{"compound": "ordered Cd0.2Zn0.8Te", "space_group": "No. 119", "method": "PBE", "mean atomic volume [Å³/atom]": 30.8}
{"compound": "GaVAl6O12", "space_group": "No. 146", "method": "SevenNet-l3i5 (machine-learned potential)", "mean atomic volume [Å³/atom]": 9.2}
{"compound": "PbAu2Ca2", "space_group": "No. 127", "method": "PBEsol", "mean atomic volume [Å³/atom]": 24.2, "measured": "volume = 24.72 Å³/atom (293 K, diffraction)"}
{"compound": "CsCl-type AgMg", "method": "PET-MAD-S 1.6 (machine-learned potential)", "mean atomic volume [Å³/atom]": 18.0, "measured": "volume = 18.00 Å³/atom (diffraction)"}
{"compound": "AcH2", "space_group": "No. 225", "method": "r²SCAN", "mean atomic volume [Å³/atom]": 17.3}
{"compound": "half-Heusler ZnLiP", "method": "PBE", "mean atomic volume [Å³/atom]": 15.8, "measured": "volume = 16.08 Å³/atom (diffraction)"}
{"compound": "CdSb", "space_group": "No. 61", "method": "WC", "mean atomic volume [Å³/atom]": 28.6, "measured": "volume = 28.46 Å³/atom (diffraction)"}
{"compound": "NiPdGe2", "space_group": "No. 31", "method": "SevenNet-l3i5 (machine-learned potential)", "mean atomic volume [Å³/atom]": 15.1}
{"compound": "Hf2GeN4", "space_group": "No. 74", "method": "PBE", "mean atomic volume [Å³/atom]": 12.6}
{"compound": "Mg4CdSe5", "space_group": "R3m", "method": "PBE", "mean atomic volume [Å³/atom]": 27.5}
{"compound": "Al2B2As3Sb", "space_group": "P1", "method": "SevenNet-0 (machine-learned potential)", "mean atomic volume [Å³/atom]": 19.3}
{"compound": "Zn3SSe2", "space_group": "No. 36", "method": "PET-OMAD-S+D3(BJ) (machine-learned potential)", "mean atomic volume [Å³/atom]": 20.6}
{"compound": "GaInBAs3", "space_group": "No. 156", "method": "PBE", "mean atomic volume [Å³/atom]": 22.2}
{"compound": "Hf3As2", "space_group": "C2/m", "method": "r²SCAN", "mean atomic volume [Å³/atom]": 19.4}
{"compound": "CaHgAs", "space_group": "P-62m", "method": "PET-OMAD-S (machine-learned potential)", "mean atomic volume [Å³/atom]": 23.3}
{"compound": "TiNiGe", "space_group": "Pnma", "method": "PET-MAD-S 1.6 (machine-learned potential)", "mean atomic volume [Å³/atom]": 13.8}